Calculated properties

ScCaCsTe3 (space group Cmcm, no. 63) by GGA-PBE => energy of formation -1.22 eV/atom
MgMnO4H2 (space group C2/c, no. 15) by GGA-PBE => computed band gap 2.01 eV
AuCo5 (space group P4/nmm, no. 129) by r²SCAN => computed band gap 0.00 eV
TiV2O6 (space group Pmn21) by r²SCAN+U => volume 10.1 Å³/atom
Cs2MgHgF6 (space group Fm-3m) by HSE => computed least direct gap 5.15 eV
Cu2TiLi (space group P4/nmm, no. 129) by r²SCAN => net moment 0.00 μB/atom
K2O2 (space group Cmce, no. 64) by GGA-PBE => net moment 0.00 μB/atom
Si (space group P6122) by LAK => volume 22.0 Å³/atom; vs experimental value: Si (Fd-3m): volume 20.02 Å³/atom (298 K, diffraction)
Li5TlO3 (space group P3m1) by r²SCANh => volume 11.0 Å³/atom
VSbOF5 (space group I4mm, no. 107) by r²SCAN+U => largest atomic moment 0.72 μB, magnetisation 0.07 T, lead of parallel spins over the best other order 0.0 meV per magnetic atom
Hg4AgO4Cl (space group C2/c, no. 15) by r²SCAN+rVV10 => density 9.68 g/cm³, cohesive energy 2.31 eV/atom
Cr2MgTe4 (space group Fd-3m, no. 227) by r²SCAN fit to orders => magnon bandwidth by the fit to orders 94 meV, Curie-Weiss temperature by the fit to orders 339 K
Hf3Si (space group Pm-3m, no. 221) by GGA-PBE => net moment 0.00 μB/atom
BaCu2S2 (space group I4/mmm), element: Cu by PET-MAD, harmonic (on a structure that the potential relaxed and DFT didn't) => lowest optical phonon at Γ (negative if imaginary) by a learned potential 76 cm⁻¹, highest phonon at Γ without the LO shift by a learned potential 296 cm⁻¹, lowest phonon among the waves that double the cell (negative if imaginary) by a learned potential 53 cm⁻¹, most imaginary phonon (negative, or 0 if there is none) by a learned potential 0 cm⁻¹, top of the phonon spectrum by a learned potential 296 cm⁻¹, mean phonon frequency by a learned potential 143 cm⁻¹
SnAgSe2 (space group R-3m, no. 166) by GGA-PBE => energy of formation -0.29 eV/atom; vs experimental value: SnAgSe2 (cubic, Fm-3m): formation enthalpy -124.9 kJ/mol (298 K, saturated solid solution based on SnAgSe2, extrapolated from 483-583 K, galvanic cell EMF)
infinite-layer CuCaO2 by r²SCAN+rVV10 => volume 11.5 Å³/atom
CuBe2AlSe4 (space group Pc) by HSE => computed least direct gap 3.23 eV, density 4.55 g/cm³, energy above competing phases 21 meV/atom
SrCaS2 (space group P4/mmm) by HSE06 with spin-orbit coupling => computed band gap 3.37 eV
NaVO2 (space group R-3m) by GGA-PBE => energy of formation -2.06 eV/atom
Cd3Cu2Se4 (space group P-42m, no. 111) by r²SCAN+rVV10 => volume 26.2 Å³/atom
Al3Ga2Ti2Ge (space group P-4m2, no. 115) by r²SCAN => density 5.22 g/cm³, energy above competing phases -32 meV/atom, cohesive energy 4.15 eV/atom, states at Fermi level 0.21 per eV per atom
TaLuSr2O6 (space group I4/m, no. 87) by r²SCAN => net moment 0.00 μB/atom
GaPdTa (space group F-43m, no. 216) by r²SCAN => Bader charge of Pd -1.51 e
IrHf (space group I-43m, no. 217) by r²SCAN => energy of formation -0.94 eV/atom; vs experimental value: IrHf (phase not stated): formation enthalpy -196.1 kJ/mol, or -1.016 eV/atom (crystal structure not reported)